Al5As4Sb in I-4m2, +0.5% biaxial strain in the (001) plane
functional: DFT (PBEsol)
lowest Γ-point phonon frequency excluding acoustic modes (imaginary reported as negative): 57.41 1/cm

L10 PdNi
functional: DFT (PBEsol)
lowest Γ-point phonon frequency excluding acoustic modes (imaginary reported as negative): 193.7 1/cm

TiSi in #65, 7.5 GPa
functional: PET-OMat-S (machine-learned potential)
lowest Γ-point phonon frequency excluding acoustic modes (imaginary reported as negative): 186.6 1/cm

CdHgSTe in #156, under biaxial strain of -2% in the (0001) plane
functional: PET-OMat-S (machine-learned potential)
lowest Γ-point phonon frequency excluding acoustic modes (imaginary reported as negative): 19.09 1/cm

KGeAsCl2 in #187
functional: PET-OMat-S (machine-learned potential)
lowest Γ-point phonon frequency excluding acoustic modes (imaginary reported as negative): -175.8 1/cm

SnGeSSe in R3m
functional: r2SCAN meta-GGA
remark: doubtful: it relaxed to a cell whose proportions differ from the given one's by over 8%
lowest Γ-point phonon frequency excluding acoustic modes (imaginary reported as negative): 57.64 1/cm

α-PbO2
functional: PET-OMAD-S+D3(BJ) (machine-learned potential)
lowest Γ-point phonon frequency excluding acoustic modes (imaginary reported as negative): 71.77 1/cm

MoSSe in #187, under biaxial strain of -2% in the (0001) plane
functional: PBE+D3(BJ)
lowest Γ-point phonon frequency excluding acoustic modes (imaginary reported as negative): 36.14 1/cm

CoV2 in #225
functional: DFT (PBE)
lowest Γ-point phonon frequency excluding acoustic modes (imaginary reported as negative): 217.6 1/cm

KF in #225, under uniaxial strain of -1% in the [001] direction
functional: r2SCAN+D3(BJ)-ATM
lowest Γ-point phonon frequency excluding acoustic modes (imaginary reported as negative): 197.0 1/cm
average ε∞: 1.949
orientationally averaged refractive index in the long-wavelength limit: 1.396
double refraction (ne − no): 0.000
lab value: unstrained KF (B1, Fm-3m): refractive index 1.361 (at 578 nm); unstrained KF (Fm-3m): electronic permittivity 1.85

tiemannite (HgSe), under biaxial strain of +4.5% in the (001) plane
functional: DFT (PBEsol)
lowest Γ-point phonon frequency excluding acoustic modes (imaginary reported as negative): 109.3 1/cm

ordered Ge0.7Si0.3 in #160
functional: DFT (PBE)
lowest Γ-point phonon frequency excluding acoustic modes (imaginary reported as negative): 50.97 1/cm

α-Li2O
functional: DFT (PBEsol)
lowest Γ-point phonon frequency excluding acoustic modes (imaginary reported as negative): 450.6 1/cm
average ε∞: 2.956
lab value: electronic permittivity 2.68 (infrared reflectivity)

GePtF6 in #166
functional: SevenNet-0 (machine-learned potential)
lowest Γ-point phonon frequency excluding acoustic modes (imaginary reported as negative): -142.3 1/cm

Mg4STe3 in P-4m2, +1.5% biaxial strain in the (001) plane, other dimensions held
functional: PET-OMat-S (machine-learned potential)
lowest Γ-point phonon frequency excluding acoustic modes (imaginary reported as negative): 47.52 1/cm

PbSbS2Br in #12
functional: r2SCAN+rVV10
lowest Γ-point phonon frequency excluding acoustic modes (imaginary reported as negative): 15.76 1/cm

KCuH3 in #221
functional: DFT-LDA
lowest Γ-point phonon frequency excluding acoustic modes (imaginary reported as negative): 203.4 1/cm

LaLuSi2O7 in #5
functional: SevenNet-0 (machine-learned potential)
lowest Γ-point phonon frequency excluding acoustic modes (imaginary reported as negative): 59.47 1/cm

Bi2SeTe2, two-dimensional structure
functional: PET-MAD-S 1.6 (machine-learned potential)
lowest Γ-point phonon frequency excluding acoustic modes (imaginary reported as negative): 37.63 1/cm

ordered Sn0.5Si0.5O2 in #65, 4 GPa
functional: rigid-ion Morse (force field)
lowest Γ-point phonon frequency excluding acoustic modes (imaginary reported as negative): -200.3 1/cm

Cd2MgWO6 in #87, lattice parameters set to Sr2MgWO6 values
functional: DFT (PBE)
lowest Γ-point phonon frequency excluding acoustic modes (imaginary reported as negative): -176.5 1/cm
average ε∞: 6.189
orientationally averaged refractive index in the long-wavelength limit: 2.488

MoAsBr in #160
functional: DFT-LDA
lowest Γ-point phonon frequency excluding acoustic modes (imaginary reported as negative): 149.9 1/cm

PdRuGeSi in #31
functional: PET-OMat-S (machine-learned potential)
lowest Γ-point phonon frequency excluding acoustic modes (imaginary reported as negative): 93.27 1/cm

ordered Sn0.625Si0.375 in #215
functional: DFT (PBE)
lowest Γ-point phonon frequency excluding acoustic modes (imaginary reported as negative): 51.39 1/cm

YAlN2 in #123
functional: DFT-LDA
lowest Γ-point phonon frequency excluding acoustic modes (imaginary reported as negative): -309.4 1/cm

L12 TiPd3, lattice parameters set to TiZn3 values
functional: MACE-MPA-0 (machine-learned potential)
lowest Γ-point phonon frequency excluding acoustic modes (imaginary reported as negative): 145.3 1/cm

TlCaF3 in #221, lattice parameters set to CsCaF3 values
functional: r2SCAN meta-GGA
lowest Γ-point phonon frequency excluding acoustic modes (imaginary reported as negative): -57.18 1/cm

cubic BaSnO3, under uniaxial strain of +0.5% in the [111] direction
functional: vdW-DF2
lowest Γ-point phonon frequency excluding acoustic modes (imaginary reported as negative): 99.26 1/cm

Lu2Y in #166
functional: PET-MAD-S 1.6 (machine-learned potential)
lowest Γ-point phonon frequency excluding acoustic modes (imaginary reported as negative): 45.67 1/cm

Ga3AsSb2 in #44
functional: PET-MAD-S 1.6 (machine-learned potential)
lowest Γ-point phonon frequency excluding acoustic modes (imaginary reported as negative): 65.33 1/cm

PtNiCu2Al4 in #47
functional: DFT (PBEsol)
lowest Γ-point phonon frequency excluding acoustic modes (imaginary reported as negative): 80.32 1/cm

NbCoPb in F-43m, +4.5% biaxial strain in the (110) plane
functional: DFT (PBEsol)
lowest Γ-point phonon frequency excluding acoustic modes (imaginary reported as negative): 148.8 1/cm